Simulation summary

Task: estimate the DFT (PBEsol) result for As2 Mg1 Si1 (#33).
Answer: volume 23.5 Å³ per atom

Task: estimate the DFT (PBEsol) result for Fe1 Pd1 (#221) (under 1.5 GPa pressure) (remark: not the ground state).
Answer: volume 13.4 Å³ per atom

Task: estimate the PET-OMAD-S (machine-learned potential) result for Sc1 Te1 (#194) (+3% [11-20] uniaxial strain).
Answer: volume 24.6 Å³ per atom
Measurements on unstrained Sc1 Te1 (P63/mmc) find a volume of 24.71 Å³/atom (293 K, diffraction).

Task: estimate the DFT (PBEsol) result for C1 N1 Ta1 W1 (#25).
Answer: volume 10.5 Å³ per atom

Q: What does DFT (PBE) give for Ba1 Pt5 (#191)?
A: The volume is 19.8 Å³ per atom.

Q: What does DFT-LDA give for WVO4 (Cmmm) (-1% biaxial strain in the (001) plane)?
A: The volume is 9.9 Å³ per atom.

Task: estimate the DFT (PBEsol) result for C2 N2 Nb1 Ta7 (#6) ((010) biaxial strain, ε = -2.4%).
Answer: volume 13.0 Å³ per atom

Task: estimate the MACE-MPA-0 (machine-learned potential) result for In1 Na1 O2 (#166) (+1% [11-20] uniaxial strain).
Answer: volume 13.0 Å³ per atom

Task: estimate the PET-OMat-S+D3(BJ) (machine-learned potential) result for Nb2 P3 Ta1 (#8).
Answer: volume 15.6 Å³ per atom

Task: estimate the PET-OMAD-S (machine-learned potential) result for Ba2 Nb1 O6 Ti1 (#123) ((110) biaxial strain, ε = +1%).
Answer: volume 13.3 Å³ per atom

Task: estimate the DFT (r2SCAN) result for B4 Y1 (#127).
Answer: volume 10.1 Å³ per atom
Measurements on it find a volume of 10.16 Å³/atom (diffraction).

Task: estimate the SevenNet-0 (machine-learned potential) result for Nb1 O4 Sc1 (#115) (under 4 GPa pressure).
Answer: volume 10.5 Å³ per atom

Q: What does SevenNet-l3i5 (machine-learned potential) give for NiCo9Al2 (P-3m1) (at 2.5 GPa)?
A: The volume is 11.0 Å³ per atom.

Task: estimate the DFT (PBE) result for rutile-type MgF2 (-0.8% [110] uniaxial strain).
Answer: volume 11.2 Å³ per atom
Experiment gives unstrained MgF2 (P42/mnm) a volume of 10.73 Å³/atom (diffraction).

Task: estimate the DFT (PBE) result for Cd1 Mg1 S2 (#156).
Answer: volume 24.5 Å³ per atom

Q: What does MACE-MPA-0 (machine-learned potential) give for Ni1 Si2 Ta1 (#139)?
A: The volume is 13.5 Å³ per atom.

Q: What does MACE-MPA-0+D3(BJ) (machine-learned potential) give for Hf1 O8 Zr3 (#25) ((001) biaxial strain, ε = -1%)?
A: The volume is 11.3 Å³ per atom.

Q: What does DFT (PBEsol) give for Ge4 Pb1 Si3 (#156)?
A: The volume is 23.4 Å³ per atom.

Task: estimate the PET-OMAD-S (machine-learned potential) result for Ge1 Mg1 Se1 Te1 (#123).
Answer: volume 23.3 Å³ per atom

Task: estimate the MACE-MPA-0 (machine-learned potential) result for C3 Ge2 Si5 (#119) (under 6 GPa pressure) (remark: doubtful: it relaxed to a cell whose proportions differ from the given one's by over 8%).
Answer: volume 13.4 Å³ per atom

Q: What does DFT (PBEsol) give for O4 Ti1 V1 (#119) ((110) biaxial strain, ε = -2.4%)?
A: The volume is 10.7 Å³ per atom.

Task: estimate the EAM (force field) result for Fe7 Pt1 (#229).
Answer: volume 11.5 Å³ per atom

Task: estimate the DFT (PBE) result for B2 Li1 Na1 O4 (#82).
Answer: volume 8.1 Å³ per atom

Task: estimate the SevenNet-0 (machine-learned potential) result for AuCu3-type YIn3.
Answer: volume 25.2 Å³ per atom
When it is measured, the volume is 24.33 Å³/atom (diffraction).